DFT results

At the Boltzmann equation in r2SCAN level, LaPr3Ga4O12 (Pm) shows a share of the lattice thermal conductivity that is tunnelling between modes at 300 K by the Boltzmann equation in r2SCAN of 11.00 %, a ratio of the best direction's lattice thermal conductivity to the worst's at 300 K by the Boltzmann equation in r2SCAN of 1.31, a lattice thermal conductivity in its worst direction at 300 K by the Boltzmann equation in r2SCAN of 4.71 W/(m K), a mean width of the phonons, as a share of their frequency, at 300 K by the Boltzmann equation in r2SCAN of 2.90 %, a mean lattice thermal conductivity at 300 K by the Boltzmann equation in r2SCAN of 5.31 W/(m K) and a mean lattice thermal conductivity in r2SCAN at 300 K in grains of 20 nm of 2.53 W/(m K).
At the Boltzmann equation in r2SCAN level, La6WO12 (R-3) shows a share of the lattice thermal conductivity that is tunnelling between modes at 300 K by the Boltzmann equation in r2SCAN of 12.00 %, a ratio of the best direction's lattice thermal conductivity to the worst's at 300 K by the Boltzmann equation in r2SCAN of 1.23, a lattice thermal conductivity in its worst direction at 300 K by the Boltzmann equation in r2SCAN of 3.25 W/(m K), a mean width of the phonons, as a share of their frequency, at 300 K by the Boltzmann equation in r2SCAN of 2.80 % and a mean lattice thermal conductivity in r2SCAN at 300 K of 3.5 W/(m K).
At the Boltzmann equation in r2SCAN+rVV10 level, KLuZnTe3 (Cmcm) shows a share of the lattice thermal conductivity that is tunnelling between modes at 300 K by the Boltzmann equation in r2SCAN of 7.29 %, a ratio of the best direction's lattice thermal conductivity to the worst's at 300 K by the Boltzmann equation in r2SCAN of 5.29, a lattice thermal conductivity in its worst direction at 300 K by the Boltzmann equation in r2SCAN of 0.45 W/(m K), a mean width of the phonons, as a share of their frequency, at 300 K by the Boltzmann equation in r2SCAN of 2.35 % and a mean lattice thermal conductivity at 300 K by the Boltzmann equation in r2SCAN of 1.40 W/(m K).
According to Boltzmann equation in r2SCAN, Sc2In4O9 (P-3c1) has a share of the lattice thermal conductivity that is tunnelling between modes at 300 K by the Boltzmann equation in r2SCAN of 5.04 %, a ratio of the best direction's lattice thermal conductivity to the worst's at 300 K by the Boltzmann equation in r2SCAN of 1.00, a lattice thermal conductivity in its worst direction at 300 K by the Boltzmann equation in r2SCAN of 10.42 W/(m K), a mean width of the phonons, as a share of their frequency, in r2SCAN at 300 K of 1.8 % and a mean lattice thermal conductivity in r2SCAN at 300 K of 10.43 W/(m K).
According to Boltzmann equation in r2SCAN, ZnAs (Pbca) has a share of the lattice thermal conductivity that is tunnelling between modes at 300 K by the Boltzmann equation in r2SCAN of 6.25 %, a ratio of the best direction's lattice thermal conductivity to the worst's at 300 K by the Boltzmann equation in r2SCAN of 1.24, a lattice thermal conductivity in its worst direction at 300 K by the Boltzmann equation in r2SCAN of 2.86 W/(m K), a mean width of the phonons, as a share of their frequency, at 300 K by the Boltzmann equation in r2SCAN of 3.90 %, a mean lattice thermal conductivity at 300 K by the Boltzmann equation in r2SCAN of 3.29 W/(m K) and a mean lattice thermal conductivity in r2SCAN at 300 K in grains of 20 nm of 1.13 W/(m K). Measurements on it find a thermal conductivity of 2 W/(m K) (295 K, total conductivity measured at 2-400 K).
At the Boltzmann equation in r2SCAN level, NaNb3O8 (P2_1/c) shows a share of the lattice thermal conductivity that is tunnelling between modes at 300 K by the Boltzmann equation in r2SCAN of 21.61 %, a ratio of the lattice thermal conductivity in r2SCAN at 300 K in the best direction to that in the worst of 1.82, a lattice thermal conductivity in r2SCAN at 300 K in the worst direction of 2.30 W/(m K), a mean width of the phonons, as a share of their frequency, in r2SCAN at 300 K of 2.4 % and a mean lattice thermal conductivity at 300 K by the Boltzmann equation in r2SCAN of 3.08 W/(m K).
According to Boltzmann equation in r2SCAN, CuMg2InS4 (I-42m) has a share of the lattice thermal conductivity that is tunnelling between modes at 300 K by the Boltzmann equation in r2SCAN of 2.16 %, a ratio of the best direction's lattice thermal conductivity to the worst's at 300 K by the Boltzmann equation in r2SCAN of 1.32, a lattice thermal conductivity in its worst direction at 300 K by the Boltzmann equation in r2SCAN of 6.74 W/(m K), a mean width of the phonons, as a share of their frequency, at 300 K by the Boltzmann equation in r2SCAN of 2.39 % and a mean lattice thermal conductivity in r2SCAN at 300 K of 8.2 W/(m K).
At the Boltzmann equation in r2SCAN level, CaCN2 (R-3m) shows a share of the lattice thermal conductivity that is tunnelling between modes at 300 K by the Boltzmann equation in r2SCAN of 0.98 %, a ratio of the best direction's lattice thermal conductivity to the worst's at 300 K by the Boltzmann equation in r2SCAN of 1.03, a lattice thermal conductivity in its worst direction at 300 K by the Boltzmann equation in r2SCAN of 15.57 W/(m K), a mean width of the phonons, as a share of their frequency, at 300 K by the Boltzmann equation in r2SCAN of 1.21 %, a mean lattice thermal conductivity at 300 K by the Boltzmann equation in r2SCAN of 15.75 W/(m K) and a mean lattice thermal conductivity in r2SCAN at 300 K in grains of 20 nm of 7.08 W/(m K).
At the Boltzmann equation in r2SCAN+rVV10 level, CsErCdTe3 (Cmcm) shows a share of the lattice thermal conductivity that is tunnelling between modes at 300 K by the Boltzmann equation in r2SCAN of 7.00 %, a ratio of the lattice thermal conductivity in r2SCAN with dispersion forces at 300 K in the best direction to that in the worst of 3.53, a lattice thermal conductivity in r2SCAN with dispersion forces at 300 K in the worst direction of 0.46 W/(m K), a mean width of the phonons, as a share of their frequency, in r2SCAN with dispersion forces at 300 K of 2.0 % and a mean lattice thermal conductivity at 300 K by the Boltzmann equation in r2SCAN of 1.10 W/(m K).
According to Boltzmann equation in r2SCAN+rVV10, Y2SeS2 (Immm) has a share of the lattice thermal conductivity that is tunnelling between modes at 300 K by the Boltzmann equation in r2SCAN of 1.16 %, a ratio of the best direction's lattice thermal conductivity to the worst's at 300 K by the Boltzmann equation in r2SCAN of 2.04, a lattice thermal conductivity in its worst direction at 300 K by the Boltzmann equation in r2SCAN of 5.42 W/(m K), a mean width of the phonons, as a share of their frequency, at 300 K by the Boltzmann equation in r2SCAN of 1.45 % and a mean lattice thermal conductivity at 300 K by the Boltzmann equation in r2SCAN of 8.32 W/(m K).
At the Boltzmann equation in r2SCAN level, CaCd(CO3)2 (R-3) shows a share of the lattice thermal conductivity that is tunnelling between modes at 300 K by the Boltzmann equation in r2SCAN of 11.48 %, a ratio of the best direction's lattice thermal conductivity to the worst's at 300 K by the Boltzmann equation in r2SCAN of 1.18, a lattice thermal conductivity in its worst direction at 300 K by the Boltzmann equation in r2SCAN of 2.87 W/(m K), a mean width of the phonons, as a share of their frequency, at 300 K by the Boltzmann equation in r2SCAN of 3.32 % and a mean lattice thermal conductivity in r2SCAN at 300 K of 3.22 W/(m K).
According to Boltzmann equation in r2SCAN+rVV10, RbBiTe2 (R-3m) has a share of the lattice thermal conductivity that is tunnelling between modes at 300 K by the Boltzmann equation in r2SCAN of 7.87 %, a ratio of the best direction's lattice thermal conductivity to the worst's at 300 K by the Boltzmann equation in r2SCAN of 1.17, a lattice thermal conductivity in its worst direction at 300 K by the Boltzmann equation in r2SCAN of 1.45 W/(m K), a mean width of the phonons, as a share of their frequency, at 300 K by the Boltzmann equation in r2SCAN of 3.14 % and a mean lattice thermal conductivity at 300 K by the Boltzmann equation in r2SCAN of 1.62 W/(m K).